DFT results

PBEsol run on orthorhombic ZrF4 (space group Fdd2, No. 43) finished: cell volume per atom = 15 Å³/atom; vs expt.: ZrF4 (P42/m): volume 12.04 Å³/atom (293 K, diffraction)
PBEsol run on orthorhombic TaGeSi (space group Cmmm, No. 65) finished: cell volume per atom = 15 Å³/atom
GFN1-xTB (tight binding) run on tetragonal SnSi5 (space group I-4m2, No. 119), +3% uniaxial strain along [001] finished: cell volume per atom = 24 Å³/atom
GFN1-xTB (tight binding) run on rhombohedral Al4InPAs4 (space group R3m, No. 160), +1% biaxial strain in the (0001) plane finished: cell volume per atom = 23 Å³/atom